* tetragonal Pb₂HfSnO₆ [#123]: rSCAN calculated minimum vertical band gap 2.917 eV
* cubic Si₅Ge₃ [#215], under uniaxial strain of -2.25% in the [110] direction: GFN1-xTB (tight binding) elastic strain energy 4.188 meV atom⁻¹, uniaxial normal stress (compression negative) -2.622 GPa
* rhombohedral Sb [R-3m], -1% biaxial strain in the (0001) plane: revPBE+D3(BJ) (remark: doubtful) electronic DOS in a window of about ±0.2 eV centered on the Fermi energy 0.133 states/eV per atom
* trigonal GeBi₃SbTe₇ [#156]: vdW-DF2 electron band mass 0.12 m_e
* Zr3Mo3GaSn [R3], +0.75% uniaxial strain along [1-100]: PBEsol electronic DOS in a window of about ±0.2 eV centered on the Fermi energy 1.107 states/eV per atom, elastic strain energy 0.280 meV atom⁻¹, uniaxial normal stress (compression negative) 0.909 GPa
* GeSi3 [R3m]: GFN1-xTB (tight binding) atomic volume 22.5 Å^3/atom
* rhombohedral CuMnSeTe [#160]: PET-OMat-S (machine-learned potential) (remark: not the ground state) arithmetic mean of the Voigt and Reuss shear moduli 24.93 GPa, E_VRH 66.25 GPa, elastic stiffness c11 103.4 GPa, elastic stiffness c12 46.88 GPa, elastic stiffness c13 46.01 GPa, elastic stiffness c33 96.48 GPa
* orthorhombic YAlO₃ [#74], under uniaxial strain of -0.75% in the [100] direction: r2SCAN atomic volume 10.1 Å^3/atom [expt.: unstrained YAlO3 (P63/mmc): volume 12.34 Å³/atom (diffraction)]
* rhombohedral In₆WO₁₂ [#148]: MACE-MPA-0 (machine-learned potential) atomic volume 12.9 Å^3/atom [expt.: volume 12.19 Å³/atom (diffraction)]
* CdZnO2 [Cm], Cm order with 50% unlike pairs: MACE-MPA-0 (machine-learned potential) energy measured from that of the Cm ordering with an unlike-pair fraction of 58% 18.66 meV atom⁻¹
* Ru2CoNiSi8 [C2/m], +2% biaxial strain in the (001) plane: PBE longest center-to-vertex distance in the Si coordination polyhedron 2.944 Å, out-of-plane strain normal to (001) -2.048 %
* rhombohedral LiIn [#166]: MACE-MPA-0 (machine-learned potential) atomic volume 21.7 Å^3/atom [expt.: LiIn (Fd-3m): volume 19.53 Å³/atom (diffraction)]
* γ-TiCu [P4/nmm], +0.8% uniaxial strain along [100]: SevenNet-l3i5 (machine-learned potential) atomic volume 14.4 Å^3/atom [expt.: unstrained TiCu (P4/nmm): volume 14.22 Å³/atom (diffraction)]
* rutile TiO2 [P42/mnm]: rigid-ion Morse (force field) energy relative to the P3121 phase -72.86 meV atom⁻¹
* orthorhombic PdS₂ [#61]: rev-vdW-DF2 (remark: doubtful) electronic DOS in a window of about ±0.4 eV centered on the Fermi energy 0.158 states/eV per atom
* trigonal SiC [#156], under uniaxial strain of +1% in the [0001] direction: PBEsol (remark: without LO-TO splitting) highest optical phonon frequency at Γ 905 cm-1 [expt.: unstrained SiC (3-layer polytype, F-43m): highest zone-centre phonon 795 cm⁻¹ (Raman)]
* cubic TaAlCo₄ [#216]: MACE-MPA-0 (machine-learned potential) lowest zone-center optical phonon frequency (negative if imaginary) 32.81 cm-1
* Sr2ScTaO6 [C2/c], +0.5% biaxial strain in the (001) plane: PBE0 calculated band gap E_g 5.82 eV
* tetragonal Sr₂ZrSnO₆ [#87], uniaxial ε_[001] = +1.6%, ε_⊥ = 0: LDA (VWN) calculated minimum vertical band gap 3.886 eV
* grattarolaite (Fe3PO7) [R3m]: LDA+U (remark: not the ground state; doubtful) electron band mass 2.52 m_e
* monoclinic Ga₅PAs₃Sb [#8]: r2SCAN calculated minimum vertical band gap 0.768 eV
* monoclinic ZrNb₃C₂N₂ [#6]: PBE electronic DOS in a window of about ±0.2 eV centered on the Fermi energy 0.567 states/eV per atom
* tetragonal CoNiAl₂ [#123], under biaxial strain of -1.2% in the (100) plane: PBEsol c-axis length 5.686 Å, D_calc 6.244 g/cc, average nearest-neighbor distance ⟨d_NN⟩ 2.451 Å, shortest Co–neighbor distance in the first coordination shell 2.445 Å, longest center-to-vertex distance in the Co coordination polyhedron 2.445 Å, out-of-plane strain normal to (100) 1.622 %
* trigonal ScGe₂SbTe₅ [#156], under biaxial strain of -3% in the (0001) plane: rev-vdW-DF2 elastic strain energy 14.41 meV atom⁻¹, average in-plane stress (tensile positive) -2.714 GPa